First-principles data

- NiAs-type MoN (space group P63/mmc): vdW-DF-C09 (remark: doubtful) Fermi-surface average of vF 3.563 10⁵ m/s
- Cu3Au-type Mg3In: PBEsol (remark: doubtful) Fermi-surface average of vF 10.46 10⁵ m/s
- AgInOSe (space group Pmm2), pressurized to 2 GPa: LDA (remark: doubtful) Fermi-surface average of vF 6.491 10⁵ m/s
- D03 Fe3Ge: PW91 Fermi-surface average of vF 2.784 10⁵ m/s, spin polarization around the Fermi energy -17.75 %, largest atomic spin magnetic moment 2.548 μB; vs observed: Fe3Ge (Pm-3m): ordered moment 2.2 μB (for Fe, by magnetisation measurements)
- La-Pb compound La3Pb (space group Pm-3m): r2SCAN+D3(BJ) (remark: doubtful) Fermi-surface average of vF 3.241 10⁵ m/s
- L12 VPt3: PBEsol Fermi-surface average of vF 2.665 10⁵ m/s, spin polarization around the Fermi energy 73.11 %, largest atomic spin magnetic moment 1.377 μB, polarization-averaged intraband plasma energy 4.550 eV, ρ × λ (directional average) 8.552 10⁻¹⁶ Ω m²; vs observed: VPt3 (phase not stated): ordered moment 1 μB (for V, 1.7 K, atomically ordered)
- BaSi (barium silicide) (space group Cmcm), under biaxial strain of +3% in the (001) plane, other dimensions fixed: PBEsol (remark: doubtful) Fermi-surface average of vF 3.052 10⁵ m/s
- NaCl-type CuI: LDA Fermi-surface average of vF 4.057 10⁵ m/s
- LiO (lithium oxide) (space group P42/mmc): PBEsol (remark: doubtful) Fermi-surface average of vF 2.895 10⁵ m/s
- Cd-Ag-Al compound Cd2AgAl (space group F-43m): SCAN (remark: doubtful) Fermi-surface average of vF 12.91 10⁵ m/s
- Zn2CdPb (space group F-43m): r2SCAN Fermi-surface average of vF 10.17 10⁵ m/s
- As (space group Pm-3m): PBEsol (remark: doubtful) Fermi-surface average of vF 16.04 10⁵ m/s
- AuGaTe2 (gold gallium telluride) (space group P3m1), -1% (0001) biaxial strain: LDA (remark: doubtful) Fermi-surface average of vF 3.713 10⁵ m/s
- Hg (space group P6/mmm), +1.6% strain applied along the [0001] axis: r2SCAN+D3(BJ) Fermi-surface average of vF 9.819 10⁵ m/s
- delafossite PdCoO2 (space group R-3m): LDA Fermi-surface average of vF 5.049 10⁵ m/s
- RhAgCu (space group P3m1): RPBE (remark: doubtful) Fermi-surface average of vF 3.625 10⁵ m/s
- delta′-NbN: LDA (remark: doubtful) Fermi-surface average of vF 4.506 10⁵ m/s
- Cu-Ni compound CuNi (space group R-3m), keeping the PdNi lattice: PBEsol Fermi-surface average of vF 2.912 10⁵ m/s, largest atomic spin magnetic moment 0.188 μB
- Cu-Al compound CuAl (space group R-3m): rVV10 (remark: doubtful) Fermi-surface average of vF 7.650 10⁵ m/s
- Ag-Cu-Sn compound Ag2CuSn (space group P3m1), pressurized to 2.5 GPa: WC (remark: doubtful) Fermi-surface average of vF 9.274 10⁵ m/s
- TiS (titanium sulfide) (space group P-6m2): PBE Fermi-surface average of vF 2.528 10⁵ m/s
- ZrN (zirconium nitride) (space group P63/mmc): PBEsol (remark: doubtful) Fermi-surface average of vF 4.719 10⁵ m/s
- HfMoN2 (hafnium molybdenum nitride) (space group P-3m1), under biaxial strain of -3% in the (10-10) plane, other dimensions fixed: PBE (remark: doubtful) Fermi-surface average of vF 3.454 10⁵ m/s
- TaAs2 (tantalum arsenide) (space group I4/mmm): PBE+D3(BJ) (remark: doubtful) Fermi-surface average of vF 8.995 10⁵ m/s
- L12 Pt3Zn, uniaxially strained by +3% along [001], zero transverse strain: PBEsol (remark: doubtful) Fermi-surface average of vF 3.911 10⁵ m/s
- L12 HfAl3: LDA (remark: doubtful) Fermi-surface average of vF 7.664 10⁵ m/s
- Sn-Sc-In compound Sn2ScIn (space group Fm-3m): PBE (remark: doubtful) Fermi-surface average of vF 5.093 10⁵ m/s
- WC (tungsten carbide) (space group P63mc), keeping the WN lattice: PBEsol Fermi-surface average of vF 3.842 10⁵ m/s
- Li-Zn-Au-Sn compound LiZnAuSn (space group F-43m): r2SCAN (remark: doubtful) Fermi-surface average of vF 11.27 10⁵ m/s
- B2 CoAl (space group Pm-3m), pressurized to 6 GPa: revPBE (remark: doubtful) Fermi-surface average of vF 2.933 10⁵ m/s
- NiSe (nickel selenide) (space group P42/mmc), -3% strain applied along the [001] axis: LDA+SOC Fermi-surface average of vF 2.215 10⁵ m/s
- LiBi (space group P4/mmm): PBE Fermi-surface average of vF 13.29 10⁵ m/s